First-principles data

crystal	space group	case	theory	remark	volume per atom [Å³/atom]	experiment
Mo2SSeTe2	P3m1	(0001) biaxial strain, ε = +2%	r2SCAN+rVV10	-	23.0	-
GeSi	P3m1	-	GFN1-xTB (tight binding)	-	23.1	-
Br3ClCs4	Im-3m	-	MACE-MPA-0 (machine-learned potential)	-	41.0	-
beta-Sb2Te3	C2/m	-	SevenNet-l3i5+D3(BJ) (machine-learned potential)	doubtful: it relaxed to a cell whose proportions differ from the given one's by over 8%	30.6	Sb2Te3 (R-3m): volume 31.24 Å³/atom (diffraction)